Computed values

formula & symmetry & method & result & measured \\
\hline
scheelite-type strontium tungstate & - & vdW-DF-cx & length of lattice vector a 5.417 Å; unit cell dimension c 11.896 Å & a = 5.408 Å (X-ray powder diffraction) \\
ThOTe & P4/nmm & revTPSS & length of lattice vector a 4.134 Å; unit cell dimension c 7.540 Å & a = 4.118, c = 7.549 Å (PbFCl type) \\
olivine-type lithium magnesium phosphate & - & revPBE+D3 & length of lattice vector a 10.100 Å; lattice constant b 5.885 Å; unit cell dimension c 4.681 Å & a = 10.147, b = 5.909, c = 4.692 Å (diffraction, on the paper's own axes) \\
CaZn$_{2}$ & Imma, orthorhombic & r2SCAN+rVV10 & length of lattice vector a 4.518 Å; lattice constant b 7.293 Å; unit cell dimension c 7.390 Å & a = 4.591, b = 7.337, c = 7.667 Å (on the paper's own axes) \\